W5Mo2 (space group Fmmm) (+1.5% biaxial strain in the (001) plane) was studied in PET-OMat-S (machine-learned potential), where its energy difference ΔE with respect to the unstrained lattice equals 10.63 meV per atom and its mean in-plane stress σ_∥ (positive = tensile) equals 6.831 GPa.
Within DFT-LDA, trigonal MoNbN2 (space group #164) (P = 15 GPa) is found to have a lattice parameter a of 2.841 Å, a lattice parameter c of 11.06 Å, a volumetric mass density of 9.319 g/cm³, an average nearest-neighbor distance of 2.134 Å, a d_min(Mo–first shell) of 2.127 Å and a distance from molybdenum to the furthest atom in its first coordination sphere of 2.138 Å.
orthorhombic Fe3Tb2Ge2Si3 (space group #72) was studied in GGA-PBE (remark: 4f levels left out), where its calculated lowest unoccupied minus highest occupied band energy on the Brillouin-zone sampling grid (can exceed the band gap, 0 if smaller than 0.1 eV) equals 0.00 eV.
rhombohedral magnesium silicon arsenide (MgSiAs2) (space group #166) (under biaxial strain of +1% in the (0001) plane) was studied in GGA-PBEsol (remark: without LO-TO splitting), where its maximum zone-center phonon frequency (no LO-TO splitting) equals 263 cm^-1.
Within GGA-PBE, hexagonal tungsten mononitride (WN) (space group #186) is found to have a lowest Γ-point phonon frequency excluding acoustic modes (imaginary reported as negative) of 82.15 cm^-1.
Within GGA-PBEsol, a sheet of HfZrBi2ICl is found to have a work function of 4.4 eV.
trigonal HgCdMgTe3 (space group #156) was studied in GGA-PBE, where its electron effective mass equals 0.04 m₀.
Within DFT-LDA, rhombohedral Ni3FeLi2O8 (space group #166) is found to have an average volume per atom of 9 A^3/atom.
Within PET-OMat-S (machine-learned potential), HfNb2CN2 (space group P3m1) (-2% biaxial strain in the (11-20) plane) is found to have an energy difference ΔE with respect to the unstrained lattice of 13.39 meV per atom and a mean in-plane stress σ_∥ (positive = tensile) of -9.528 GPa.
Within MACE-MPA-0 (machine-learned potential), tetragonal Hf2AgLaO6 (space group #123) is found to have an incompressibility of 181 GPa.
Within PET-OMAD-S (machine-learned potential), rhombohedral PtTi (space group #166) is found to have an average volume per atom of 15 A^3/atom. When PtTi (Pm-3m) is measured, the volume is 16.26 Å³/atom (diffraction).
tetragonal Ti2Pb3SiO9 (space group #123) was studied in PET-OMat-S (machine-learned potential), where its average volume per atom equals 12 A^3/atom.
Within AM05, orthorhombic Ni2Pd (space group #71) (+1.5% axial strain in the [001] direction) is found to have a net magnetic moment μ of 0.6 μB per atom.
orthorhombic GaAlAsP (space group #25) (under biaxial strain of -1.2% in the (010) plane) was studied in GGA-PBE, where its calculated minimum direct energy gap equals 1.385 eV.
rhombohedral YLiPCl (space group #160) (under biaxial strain of +0.75% in the (0001) plane) was studied in DFT-LDA, where its electron effective mass equals 0.78 m₀.
Within LAK, tetragonal ordered In0.6Al0.4P (space group #119) is found to have an average volume per atom of 24 A^3/atom.
tetragonal FeMnLi2O4 (space group #119) was studied in GGA-PBE, where its average volume per atom equals 9 A^3/atom.
Na2PbSn (space group P63/mmc) was studied in r2SCAN meta-GGA, where its average volume per atom equals 31 A^3/atom.
Within TASK, monoclinic Ga4P3F3 (space group #5) is found to have a calculated minimum direct energy gap of 1.907 eV.
orthorhombic ordered SnS0.5Se0.5 (space group #25) (-1.5% axial strain in the [010] direction) was studied in GGA-PBE, where its energy difference ΔE with respect to the unstrained lattice equals 2.380 meV per atom and its uniaxial normal stress (compression negative) equals -1.948 GPa.
Within PET-OMAD-S (machine-learned potential), C11b Pd2Hf (under biaxial strain of +2.4% in the (001) plane) is found to have a lowest Γ-point phonon frequency excluding acoustic modes (imaginary reported as negative) of 119.6 cm^-1.
Se (space group P3121) (-2.4% biaxial strain in the (0001) plane, other dimensions held) was studied in PW91, where its calculated bandgap equals 0.3 eV. When unstrained Se (P3121) is measured, the band gap is 1.8 eV (298 K).
tetragonal PbYPS (space group #123) (under biaxial strain of -3% in the (001) plane) was studied in MACE-MPA-0 (machine-learned potential), where its energy difference ΔE with respect to the unstrained lattice equals 27.17 meV per atom and its mean in-plane stress σ_∥ (positive = tensile) equals -6.308 GPa.
Within GGA-PBE, trigonal Ga2NP (space group #156) is found to have an average volume per atom of 16 A^3/atom.
orthorhombic CoFe2Ti (space group #38) was studied in GGA-PBE, where its ΔH_f equals -0.1 eV/atom.
Within GGA-PBEsol, orthorhombic ordered Ta0.5Nb0.5Sb (space group #44) is found to have an incompressibility of 143 GPa.
Within GGA-PBEsol, monoclinic Mg5PbS2Se4 (space group #8) is found to have a volumetric mass density of 3.689 g/cm³, an average nearest-neighbor distance of 2.533 Å, a lattice parameter a of 18.06 Å, a unit-cell parameter b of 4.178 Å, a lattice parameter c of 8.675 Å and a conventional unit cell angle β of 102.9 °.
Within PBE+D3, beta-trisilicon tetranitride (P = 4 GPa, starting from P63) is found to have an average volume per atom of 10 A^3/atom. As measured, Si3N4 (P63/m) at ambient pressure has a volume of 10.39 Å³/atom (150 K, diffraction).
Within optB88-vdW, trigonal Zn2AsBr (space group #156) is found to have an average volume per atom of 27 A^3/atom.
Within WC, bcc elemental barium is found to have a DOS within ~0.2 eV of E_F of 1.220 states/eV per atom, a mean Fermi velocity ⟨v_F⟩ of 3.694 10⁵ m/s, a free-carrier plasma energy averaged over all directions of 3.055 eV and a direction-averaged resistivity scaling figure of merit (ρ_0λ) of 22.59 10⁻¹⁶ Ω m².
Within GGA-PBE, hexagonal ZrMoN2 (space group #187) is found to have a ΔH_f of -0.9 eV/atom.
Within GGA-PBE, monoclinic In3P2As (space group #8) (under biaxial strain of -1% in the (001) plane) is found to have an energy difference ΔE with respect to the unstrained lattice of 1.969 meV per atom and a mean in-plane stress σ_∥ (positive = tensile) of -1.169 GPa.